First-principles data

With WC, we obtain for AgAl3 [C2/m] (started as P-1) a density of states within about 0.2 eV of the Fermi energy of 0.365 states/eV per atom. Calculations on ordered Hf0.25Ti0.75O2 [Cm] with PBE yield a hole effective mass (harmonic mean over directions) of 1.387 mₑ. With MACE-MPA-0 (machine-learned potential), we obtain for 3C-silicon carbide a ΔE relative to P63mc of -1.26 meV per atom. With MS2, we obtain for Hf3VS8 [P-3m1] (remark: doubtful: the run may have ended in a false, metastable or unconverged electronic or spin state) a maximum site-projected spin moment of 1.326 μ_B. Calculations on hafnium tetrachloride [P2/c] with vdW-DF-cx yield a calculated E_gap of 3.8 eV. With PBEsol, we obtain for Li3N-type sodium nitride (+2.25% shear strain between [0001] and [1-100]) (remark: doubtful) a density of states within about 0.2 eV of the Fermi energy of 0.101 states/eV per atom. With LDA, we obtain for wurtzite zinc sulfide [P6_3mc] (started as wurtzite) (remark: doubtful: it includes the strain energy of another functional's geometry) an E_f of -0.9 eV atom⁻¹. Experimentally, ZnS (phase not stated) has a formation enthalpy of -48.5 kcal/mol (298 K). With PBE, we obtain for a two-dimensional crystal of Sn2NbSSe5 (-2% biaxial strain in its plane) a calculated E_gap of 0.0 eV. With r2SCAN, we obtain for Hf2ZrGeO8 [P2/m] (-0.5% biaxial strain in the (001) plane) a unit-cell parameter a of 4.695 angstrom, a lattice parameter b of 3.142 angstrom, a c lattice constant of 9.533 angstrom, a D_calc of 7.662 g/cm³, a mean distance to the closest neighbouring atom of 1.996 angstrom and a shortest Zr–neighbor distance in the first coordination shell of 2.076 angstrom. With rev-vdW-DF2, we obtain for Sn2CTe2 [I4/mmm] an atomic volume of 23 Å³ per atom. With PBE, we obtain for α-PbO2-type titanium dioxide (-0.8% uniaxial strain along [001]) a calculated E_gap of 2.6 eV. As measured, TiO2 (Pbcn) has a band gap of 3.18 eV (powder, nanostructure, valence-loss EELS and UV-VIS diffuse reflectance). Calculations on VGaLiS4 [Imma] with PBE yield a density of states within about 0.4 eV of the Fermi energy of 0.443 states/eV per atom, a spin polarization near E_F of 77.36 % and a maximum site-projected spin moment of 1.065 μ_B.